Simulation summary

M06-HF predicts that wurtzite magnesium telluride (sheared by +4.5% between the [11-20] and [0001] axes) has a calculated smallest direct gap of 7.422 eV. When unstrained MgTe (β, wurtzite, P63mc) is measured, the band gap is 3.49 eV (direct).
r²SCAN gives Mg4CsSb3 [P4/mmm, No. 123] a volume of 32.4 Å³/atom.
DFT-LDA predicts that HgZn2SbI3 [Pm, No. 6] (remark: doubtful: it includes the strain energy of another functional's geometry) has a formation energy of -0.45 eV/atom.
HSE predicts that B7N2P4As [R3m, No. 160] has a volume of 10.3 Å³/atom.
PET-OMat-S (machine-learned potential) gives PtCu2Ir2 [C2/m, No. 12] a lowest optical phonon at the zone centre (negative if imaginary) of 43.98 cm⁻¹.
BLYP gives In3Ni2Sr [P6/mmm, No. 191] a volume of 23.1 Å³/atom.
HSE gives AlCoPtTi [F-43m, No. 216] (remark: not the ground state) a formation energy of -1.07 eV/atom.
r²SCAN gives Al2NiPtIr2 [P4mm, No. 99] (keeping the Co2PtNiAl2 lattice) a density of states within about 0.2 eV of the Fermi level of 0.602 states/eV per atom.
r2SCAN+SOC predicts that ScCa2Se3 [Immm, No. 71] (keeping the Ca2LaSe3 lattice) has a density of states within about 0.2 eV of the Fermi level of 0.537 states/eV per atom.
GGA-PBEsol predicts that V2Mn3 [I4/mmm] (remark: without LO-TO splitting) has a highest zone-center phonon of 331 cm-1.
PET-OMat-S (machine-learned potential) predicts that AgGaTe2 (silver gallium telluride) [I-42d, No. 122] has a formation energy of -0.29 eV/atom. In experiments on it, the formation enthalpy is -140.2 kJ/mol.
r²SCAN gives Mg3YAu4 [P4/mmm] (on the lattice of Mg3YPd4) a density of states within about 0.2 eV of the Fermi level of 0.376 states/eV per atom.
r²SCAN gives AlAu2 [Cmc21, No. 36] a lattice constant a of 3.242 Å, a lattice constant b of 8.977 Å, a lattice constant c of 7.040 Å, a density of 13.64 g/cm³ and a mean distance to the nearest neighbour of 2.674 Å.
DFT-LDA predicts that PbCaBa2Se4 [P2/m, No. 10] has a formation energy of -1.66 eV/atom.
HSE predicts that CuAl2-type NiZr2 (+0.75% uniaxial strain parallel to [110]) has a density of states within about 0.2 eV of the Fermi level of 0.639 states/eV per atom, an energy relative to the unstrained cell of 0.096 meV/atom and a uniaxial stress, positive in tension of 0.170 GPa.
GGA-PBEsol gives MoYGe [P4/nmm, No. 129] a density of states within about 0.2 eV of the Fermi level of 0.820 states/eV per atom, a spin polarisation near the Fermi level of -13.65 % and a largest spin moment on one atom of 0.061 μB.
r2SCAN+SOC gives W4Si3Ge5 [Imm2] a formation energy of 0.01 eV/atom.
r²SCAN gives Zn3MgSi4O12 [C2, No. 5] a formation energy of -2.59 eV/atom.
r²SCAN gives AlGa2HgBa [I-4m2, No. 119] a calculated band gap of 0.00 eV.
GGA-PBEsol predicts that Cd4PbSe5 [Imm2, No. 44] has a calculated band gap of 1.23 eV.
rVV10 gives Sn3Ti2S7Se3 [P3m1, No. 156] ([11-20] axis strained by +1.5%, remaining dimensions unchanged) (remark: doubtful: the cells may differ in a second way, such as a distortion that only some of them made, so their differences needn't come from the stated change) a mean distance to the nearest neighbour of 2.567 Å and a shortest distance from S to its first shell of neighbours of 2.452 Å.
r²SCAN predicts that Ga4NP2Sb [P3m1] (+2% uniaxial strain along [1-100]) has a lattice constant a of 3.852 Å, a lattice constant c of 12.65 Å, a density of 4.949 g/cm³, a mean distance to the nearest neighbour of 2.236 Å, a shortest distance from N to its first shell of neighbours of 1.945 Å and a longest distance from N to its first shell of neighbours of 1.945 Å.
PBEsol+DMFT predicts that Ti2ZrNi [P4/mmm] has a calculated band gap of 0.00 eV.
GGA-PBEsol gives CuAg3Ge2Se2Te4 [P1] a transverse speed of sound in a polycrystal of 1.575 km/s and an elastic Debye temperature of 175.4 K.
revTPSS gives NbFePb2O6 [Fm-3m, No. 225] (remark: not the ground state) a calculated band gap of 0.27 eV. Experimentally, PbFe0.5Nb0.5O3 (perovskite, Cm) has a band gap of 2.55 eV (powder, UV-Vis spectroscopy).
PET-OMAD-S (machine-learned potential) gives Pd10CdIn [C2/m] a volume of 15.2 Å³/atom.
BLYP gives TiSiO4 (titanium orthosilicate) [Cmmm, No. 65] (sheared by +4.5% between the [010] and [001] axes) an energy relative to the unstrained cell of 6.723 meV/atom and a shear stress of 4.923 GPa.
evGW0@r2SCAN gives CuRbTe [P-6m2, No. 187] (keeping the KCuTe lattice) a calculated smallest direct gap of 1.785 eV.
r²SCAN predicts that TiN (titanium mononitride) [Pm-3m, No. 221] has a bulk modulus of 221 GPa. Experiment gives TiN (Fm-3m) a bulk modulus of 270 GPa (polycrystal, 298 K).
HSE gives Cr2AgScO8 [I-4m2, No. 119] (pressurized to 7.5 GPa) a calculated smallest direct gap of 1.687 eV.
GGA-PBEsol predicts that B5PAs3Sb [R3m, No. 160] has an elastic constant C13 of 41.40 GPa, an elastic constant C33 of 332.7 GPa, an elastic constant C44 of 109.0 GPa, a Poisson's ratio (Hill average) of 0.157, a Vickers hardness (empirical estimate) of 18.17 GPa and a longitudinal speed of sound in a polycrystal of 7.597 km/s.
DFT-LDA predicts that GeSi2 [I41/amd] (+2.4% biaxial strain in the (001) plane) has a volume of 21.1 Å³/atom.